r²SCAN run on NaNbSi2O7·3H2O (space group P1) finished: formation energy = -2.03 eV atom⁻¹
r²SCAN run on SrNi2B2C (space group I4/mmm) finished: formation energy = -0.27 eV atom⁻¹
r²SCAN run on Zr5Al4 (space group P63/mcm) finished: formation energy = -0.46 eV atom⁻¹; vs measured: formation enthalpy = -468 kJ/mol (Knudsen effusion)
HSE run on SnWO4 (space group Cc) finished: formation energy = -1.83 eV atom⁻¹; vs measured: SnWO4 (phase not stated): formation enthalpy = -1163 kJ/mol (298 K)
r²SCAN run on Li2PdCuH (space group P4/mmm) finished: formation energy = -0.25 eV atom⁻¹
r²SCAN run on Mg2TaN3 (space group Cc) finished: formation energy = -1.31 eV atom⁻¹
r2SCAN+rVV10 run on KCaTaS4 (space group Pnma) finished: formation energy = -1.60 eV atom⁻¹
r²SCAN run on La8Pt (space group Fm-3m) finished: formation energy = -0.23 eV atom⁻¹
HSE06+D3 run on MgZn(OH)4 (space group P-3m1) finished: formation energy = -1.54 eV atom⁻¹
r²SCAN run on Li2HfAs2 (space group P-3m1) finished: formation energy = -0.99 eV atom⁻¹
r²SCAN run on Mg2Ir3Sn (space group P63/mmc) finished: formation energy = -0.27 eV atom⁻¹
r2SCAN+rVV10 run on BaAgP (space group P63/mmc) finished: formation energy = -0.89 eV atom⁻¹